First-principles data

With AM05, we obtain for ordered CdS₀.₇₅Se₀.₂₅ (Amm2, orthorhombic) a V/N of 26 A^3/atom.

With DFT-PBEsol, we obtain for Zn₂InGaO₅ (P6₃/mmc, hexagonal) (+3% equibiaxial strain in (0001)) an effective mass of electrons of 0.18 m_0. When unstrained Zn2InGaO5 (P63/mmc) is measured, the electron mass is 0.2 m_e (Seebeck coefficient against carrier density).

With r²SCAN+D4, we obtain for AuGaTe₂ (P3m1, trigonal) (remark: doubtful) a mean magnitude of the group velocity on the Fermi surface of 3.479 10⁵ m/s.

With DFT-PBE, we obtain for Sn3Si (P3m1) (-3% biaxial strain in the (0001) plane, other dimensions held) an average nearest-neighbour interatomic distance of 2.662 Å, a shortest bond length from Si to its first coordination sphere of 2.599 Å and a maximum first-shell Si–neighbour separation r_max of 2.638 Å.

Calculations on ordered Sn₀.₂Si₀.₈C (I4̄m2, tetragonal) (+0.75% equibiaxial strain in (100)) with DFT-PBE yield an E_strained − E_unstrained of 1.846 meV/atom and an average in-plane normal stress (+ tensile, − compressive) of 3.481 GPa.

Calculations on PtPdSi (F4̄3m, cubic) with DFT-r2SCAN (remark: without LO-TO splitting) yield a highest Γ-point phonon frequency of 323 1/cm.

With MACE-MPA-0 (machine-learned potential), we obtain for La₂ScAlO₆ (Fm3̄m, cubic) a V/N of 12 A^3/atom.

With DFT-PBE, we obtain for Sr2RuNbO6 (P4/mcc) a calculated band gap of 0.0 eV.